Computed values

CaAl2PbSi (P3m1), (11-20) facet, film thickness 6.5 Å | DFT-PBE | avg. NN distance rNN 2.678 angstrom | vertical distance between the film's topmost and bottommost nuclei 5.518 angstrom | shortest interatomic distance 2.470 angstrom
ordered In0.5Ga0.5P (P3m1), neutral P vacancy (V(P)) (site 6 of 6), supercell size: 36 atoms | DFT-PBE | average outward breathing displacement of the defect's nearest neighbours -0.285 angstrom | displacement d_max of the most displaced host atom 0.376 angstrom
FeAlF5 (Immm), (100) surface, 7.2 Å film | RPBE | largest local magnetic moment (spin contribution) 3.552 μB
Ni3In (Pm-3m), neutral N interstitial, 32-atom cell, Ni-rich | DFT-PBE | E_form -0.75 eV
InGa2N3 (Cmc21), (100) surface, 15.0 Å film | DFT-PBE | ionisation energy 6.05 eV
CuPt-ordered Ga0.5Al0.5As, (11-20) facet, film thickness 4.1 Å | GLLB-SC | calculated smallest direct gap 2.996 eV
ordered InSb0.75As0.25 (P-43m), Sn on the In site (Sn(In)), substituted fraction x = 1/16 | PBEsol+D3 (remark: doubtful: it includes the strain energy of another functional's geometry) | substitution energy 0.40 eV
GaP, thin (11-20)-oriented layer, t ≈ 8 Å, outermost P atoms replaced with N | HSE06@PBE | calculated Eg 1.81 eV
TiCoCu2 (Pmmm), (110) facet, film thickness 4.3 Å | DFT-PBE | avg. NN distance rNN 2.409 angstrom | vertical distance between the film's topmost and bottommost nuclei 2.318 angstrom | shortest interatomic distance 2.342 angstrom
ordered InSe0.5S0.5 (P63mc), two-dimensional crystal, 1-layer-thick film | DFT-r2SCAN | average electron effective mass 0.23 m₀
CuBiSCl2 (Cmcm), (100) facet, film thickness 6.0 Å | DFT-PBE | calculated smallest direct gap 1.353 eV [expt.: CuBiSCl2 (Cmcm): optical gap = 1.25 eV (at an unstated temperature, by diffuse reflectance, on a polycrystalline sample)]
Sr2FeH6 (Fm-3m) | DFT-PBE | ΔEf -0.52 eV per atom
Na4ZnCdS4 (I222), (001) surface, 5.4 Å film | HSE06@PBE | ionisation energy 5.58 eV
InGaSSe (R3m), two-dimensional crystal, 1-layer-thick film | HSE06@PBE | calculated Eg 2.70 eV
Bi2Pd (I4/mmm), (100) surface, 8.4 Å film | DFT-PBEsol | DOS within ~0.2 eV of EF 0.515 states/eV per atom
SiGe5N8 (I-4) | PET-OMAD-S+D3(BJ) (machine-learned potential) | bulk modulus B 204 GPa